A15 Ti3Pt, +3% shear strain between [001] and [110] by LDA => calculated electronic band gap 0.00 eV; vs lab value: unstrained Ti3Pt (Pm-3n): band gap = 0 eV (a metal, no gap)
WMoSi2 (tungsten molybdenum silicide) [No. 187] by PBEsol => lowest zone-centre optic mode frequency (negative when imaginary) 173.0 cm⁻¹, phonon contribution to the basal-plane electrical resistivity at 300 K 18.13 uOhm cm, phonon-induced electrical resistivity in the c direction at 300 K 12.11 uOhm cm, λ 0.219, 300 K electron mean free path 11.79 nm
ZrMoSi4C6 [No. 25] by MS1 => V/N 11.7 A^3/atom
PtPd5 intermetallic [No. 65] by HSE06 => V/N 14.9 A^3/atom
SrHfO3 [C2/m] by PBEsol (remark: without LO-TO splitting) => maximum zone-center phonon frequency (no LO-TO splitting) 650 cm⁻¹
ZnTl2Cl2 [I4/mmm] by r2SCAN => formation energy from the elements -0.62 eV per atom
BaPtWO6 (barium platinum tungsten oxide) [No. 149] by HSE06 => calculated Eg^dir 3.335 eV
In6N2AsPSb2 [No. 8] by MS1 => density of states N(E) averaged over approximately EF ± 0.4 eV 0.167 states/eV per atom
Hg8SeTe7 [No. 156] by r2SCAN (remark: without LO-TO splitting) => maximum zone-center phonon frequency (no LO-TO splitting) 158 cm⁻¹
AcScSeO6 [No. 149], on the lattice of AcScTeO6 by r2SCAN => lowest zone-centre optic mode frequency (negative when imaginary) 95.22 cm⁻¹, mean high-frequency relative permittivity 3.807, n∞ (orientational average) 1.951, birefringence (ne − no) -0.127
RbZnP [P4/nmm] by PET-OMat-S (machine-learned potential) => Voigt–Reuss–Hill shear modulus 16.24 GPa, VRH Young's modulus 39.61 GPa, elastic stiffness coefficient c11 61.23 GPa, elastic stiffness coefficient c12 17.28 GPa, elastic stiffness coefficient c13 14.11 GPa, elastic stiffness coefficient c33 23.22 GPa
O1-nickel dioxide, -0.8% uniaxial strain along [1-100] by SevenNet-0+D3(BJ) (machine-learned potential) => lowest zone-centre optic mode frequency (negative when imaginary) 364.2 cm⁻¹